Within PBE0@PBE, a silica(110) slab (I-4, no. 82) (12.5 Å thick film) is found to have a calculated bandgap energy of 6.32 eV. In experiments on bulk SiO2 (phase not stated), the band gap is 9.0 eV (indirect).
an yttrium niobate(100) slab (P2₁, no. 4) (5.1 Å thick film) was studied in HSE06@PBE, where its calculated bandgap energy equals 4.54 eV. Measurements on bulk YNbO4 (monoclinic fergusonite, C2/c) find a band gap of 4.55 eV (powder, UV-vis diffuse reflectance).
A sheet of W2MoS5Se (Cm) (2 layers) was studied in HSEsol, where its calculated bandgap energy equals 1.71 eV.
Within LDA (VWN), a CuAuSn(100) slab (I4/mmm, no. 139) (8.1 Å thick film) is found to have a calculated bandgap energy of 0.00 eV.
Within r2SCAN+rVV10, a 2D sheet of ZrSSe (P-3m1, no. 164) (1 layer thick) is found to have a calculated bandgap energy of 1.17 eV. As measured, ZrSSe (P-3m1) has a band gap of 1.46 eV (single crystal, n-type, approximate).
a TiNbSi₄(010) slab (Amm2, no. 38) (3.6 Å thick film) was studied in PBE, where its calculated bandgap energy equals 0.00 eV.
CdHg₂SeTe₂ (P3m1, no. 156) was studied in LDA, where its calculated bandgap energy equals 0.00 eV.
Within GW (G0W0@PBE), AlGa₃N₄ (P-43m, no. 215) is found to have a calculated bandgap energy of 3.66 eV. Experiment gives Al0.25Ga0.75N (alloy, amorphous) an optical gap of 4.1 eV (film, from transmission cutoff near 300 nm, UV-visible transmission).